Calculations on beta-tungsten diphosphide (biaxially strained by -2% in the (100) plane) with DFT-r2SCAN (remark: without LO-TO splitting) yield a top zone-centre optical mode of 575 cm⁻¹. As measured, unstrained WP2 (Cmc21) has a highest zone-centre phonon of 550 cm⁻¹ (single crystal, Raman scattering).

With bond-order (force field), we obtain for SC16 GaAs (Pa-3) (remark: without LO-TO splitting) a top zone-centre optical mode of 314 cm⁻¹. In the lab, GaAs (F-43m) shows a highest zone-centre phonon of 268.2 cm⁻¹ (far-infrared ellipsometry).

With PET-OMAD-S+D3(BJ) (machine-learned potential), we obtain for trigonal YLu5O9 (P3m1) (remark: doubtful: it relaxed to a cell whose proportions differ from the given one's by over 8%; without LO-TO splitting) a top zone-centre optical mode of 519 cm⁻¹.

Calculations on orthorhombic TiNa2K2Te4 (C222) (biaxially strained by -2% in the (100) plane) with MACE-MPA-0+D3(BJ) (machine-learned potential) (remark: without LO-TO splitting) yield a top zone-centre optical mode of 300 cm⁻¹.

Calculations on monoclinic ThCaRb2Te4 (P2/m) with DFT-PBEsol (remark: without LO-TO splitting) yield a top zone-centre optical mode of 180 cm⁻¹.

Calculations on tetragonal ordered ZnSe0.8Te0.2 (I-4m2) (biaxially strained by +1% in the (100) plane) with DFT-r2SCAN (remark: without LO-TO splitting) yield a top zone-centre optical mode of 232 cm⁻¹.

Calculations on orthorhombic Fe2Sr3O5 (Immm) with SevenNet-l3i5 (machine-learned potential) (remark: without LO-TO splitting) yield a top zone-centre optical mode of 449 cm⁻¹.

Calculations on tetragonal BaZn2GeAl (I4mm) with DFT-HSE06 (remark: without LO-TO splitting) yield a top zone-centre optical mode of 282 cm⁻¹.

Calculations on Hf4PtCo (P4/mmm) with DFT-r2SCAN (remark: without LO-TO splitting) yield a top zone-centre optical mode of 177 cm⁻¹.

Calculations on tetragonal IrTi2 (I4/mcm) with DFT-HSE06 (remark: without LO-TO splitting) yield a top zone-centre optical mode of 274 cm⁻¹.

With PET-MAD-S 1.6+D3(BJ) (machine-learned potential), we obtain for Cd2HgZnTe4 (P3m1) (remark: without LO-TO splitting) a top zone-centre optical mode of 188 cm⁻¹.

With DFT-r2SCAN, we obtain for hexagonal NiYSi (P63/mmc) (remark: without LO-TO splitting) a top zone-centre optical mode of 368 cm⁻¹.

With DFT-PBEsol, we obtain for tetragonal ordered In0.5Al0.5P (P-4m2) (biaxially strained by -3% in the (100) plane) (remark: without LO-TO splitting) a top zone-centre optical mode of 445 cm⁻¹.

With DFT-PBEsol, we obtain for cubic SnCo2Sc (Fm-3m) (20 GPa) (remark: without LO-TO splitting) a top zone-centre optical mode of 311 cm⁻¹.

With DFT-r2SCAN, we obtain for orthorhombic ordered Cd0.4Zn0.6S0.6Se0.4 (Imm2) (remark: without LO-TO splitting) a top zone-centre optical mode of 309 cm⁻¹.

Calculations on trigonal LaRbSe2 (P-3m1) with PET-OMAD-S (machine-learned potential) (remark: without LO-TO splitting) yield a top zone-centre optical mode of 145 cm⁻¹.

With DFT-HSE06, we obtain for scheelite-type yttrium arsenate (remark: without LO-TO splitting) a top zone-centre optical mode of 846 cm⁻¹. In experiments on YAsO4 (I41/amd), the highest zone-centre phonon is 888 cm⁻¹ (powder, Raman).

With DFT-PBEsol, we obtain for SiGe7 (P-4m2) (-1% uniaxial strain along [110]) (remark: without LO-TO splitting) a top zone-centre optical mode of 391 cm⁻¹.

Calculations on tetragonal ScGeS (P4/nmm) with DFT-r2SCAN (remark: without LO-TO splitting) yield a top zone-centre optical mode of 296 cm⁻¹.

With r2SCAN+D3(BJ), we obtain for orthorhombic zinc silicon nitride (biaxially strained by +1% in the (001) plane) (remark: without LO-TO splitting) a top zone-centre optical mode of 946 cm⁻¹.

With MACE-MPA-0 (machine-learned potential), we obtain for monoclinic AuBO2 (C2/m) (using the AgBO2 cell parameters) (remark: without LO-TO splitting) a top zone-centre optical mode of 1071 cm⁻¹.

Calculations on rhombohedral Ga7AsSb6 (R3m) with DFT-r2SCAN (remark: without LO-TO splitting) yield a top zone-centre optical mode of 251 cm⁻¹.

With DFT-PBEsol, we obtain for tetragonal CuSrSi (I41md) (remark: without LO-TO splitting) a top zone-centre optical mode of 280 cm⁻¹.

With DFT-r2SCAN, we obtain for tetragonal PtV (P4/mmm) (remark: without LO-TO splitting) a top zone-centre optical mode of 235 cm⁻¹.

With rVV10, we obtain for monoclinic SnVSSe3 (Cm) (using the ZrSnSSe3 cell parameters) (remark: doubtful: the cells may differ in a second way, such as a distortion that only some of them made, so their differences needn't come from the stated change; without LO-TO splitting) a top zone-centre optical mode of 306 cm⁻¹.

With DFT-HSE06, we obtain for monoclinic ordered MgSnP1.5As0.5 (C2) ((001) plane strained biaxially by +2.25%, remaining dimensions unchanged) (remark: without LO-TO splitting) a top zone-centre optical mode of 337 cm⁻¹.

Calculations on tetragonal SnCdLi2Se4 (I-42m) with vdW-DF-cx (remark: without LO-TO splitting) yield a top zone-centre optical mode of 388 cm⁻¹.

With DFT-PBEsol, we obtain for hexagonal GaPtBa (P-6m2) (remark: without LO-TO splitting) a top zone-centre optical mode of 190 cm⁻¹.

With DFT-r2SCAN, we obtain for cubic PbCo2Sc (Fm-3m) (remark: without LO-TO splitting) a top zone-centre optical mode of 240 cm⁻¹.

With MACE-MPA-0 (machine-learned potential), we obtain for tetragonal Ga3RuBa (I4mm) (remark: without LO-TO splitting) a top zone-centre optical mode of 232 cm⁻¹.

With DFT-PBEsol, we obtain for tetragonal ordered Mg0.2Zn0.8S0.2Se0.8 (I-4m2) (+2% [001] uniaxial strain, lateral dimensions fixed) (remark: without LO-TO splitting) a top zone-centre optical mode of 335 cm⁻¹.

Calculations on hexagonal InAu5 (P-62m) with DFT (LDA) (remark: without LO-TO splitting) yield a top zone-centre optical mode of 176 cm⁻¹.